compound	space group	system	method	remark	result	experimental value
MgAgZn2Se4	Ama2, No. 40	-	DFT (r2SCAN)	-	lattice parameter a 8.111 angstrom; b-axis length 8.292 angstrom; lattice parameter c 11.62 angstrom; crystal density 4.918 g cm⁻³; nearest-neighbor distance averaged over all atoms 2.471 angstrom	-
Sr2CoZnO2Te2	P3m1, No. 156	-	r2SCAN+rVV10	-	magnetic moment per atom 0.38 μB/atom	-
Mo6NiGa	Pm-3, No. 200	-	hybrid DFT (HSE06)	doubtful: it includes the strain energy of another functional's geometry	ΔHf 0.00 eV per atom	-
germanium(IV) sulfide (GeS2)	P42/nmc, No. 137	under 2 GPa	mTASK	-	mh* (harmonic average over directions) 1.170 mₑ	-
Hf2TiS4Se2	Cm	-	rev-vdW-DF2	-	atomic volume 21.9 Å³/atom	-
beta1-Cu3Al	-	+0.75% biaxial strain parallel to (110)	DFT (r2SCAN)	-	atomic volume 12.2 Å³/atom	-
Pt3Ni7	Amm2, No. 38	-	PET-OMat-S (machine-learned potential)	-	atomic volume 12.4 Å³/atom	-
Bi2RuAlO6	R-3m, No. 166	-	DFT (r2SCAN)	-	crystal density 8.864 g cm⁻³; nearest-neighbor distance averaged over all atoms 1.999 angstrom; lattice parameter a 5.406 angstrom; lattice parameter c 14.26 angstrom; mean bond length between the Al site and its 6 nearest neighbours 1.900 angstrom	-
TiBiO3	Pm-3m, No. 221	-	TASK	-	D(E) averaged from about 0.2 eV below to about 0.2 eV above EF 0.508 states/eV per atom	-
ditungsten nitride (W2N)	P-31m, No. 162	-	r2SCAN+rVV10	-	ΔHf -0.09 eV per atom	W2N (Fm-3m): formation enthalpy -17.2 kcal/mol, or -0.249 eV/atom (298 K)
C14H20CuF12N2O2	P2/c, No. 13	-	r2SCAN+D3(BJ)	-	atomic volume 9.5 Å³/atom	volume 10.31 Å³/atom (295 K, diffraction)
Cd7ZnSeTe7	R3m, No. 160	-2% biaxial strain parallel to (0001)	DFT (r2SCAN)	-	out-of-plane strain ε⊥ for the (0001) orientation 1.606 %	-
HfZr3Co4Pt4In4	P-43m, No. 215	-	mBEEF	doubtful: it includes the strain energy of another functional's geometry	ΔHf -0.77 eV per atom	-
CoAu3Sn4	P-3m1, No. 164	-	DFT (PBEsol)	-	B0 104 GPa	-
MoRu	R-3m, No. 166	-	hybrid DFT (HSE06)	-	D(E) averaged from about 0.2 eV below to about 0.2 eV above EF 0.697 states/eV per atom; average vF 7.491 10⁵ m/s	-
In2Se	P-3m1	-	MACE-MPA-0 (machine-learned potential)	-	B0 21 GPa	-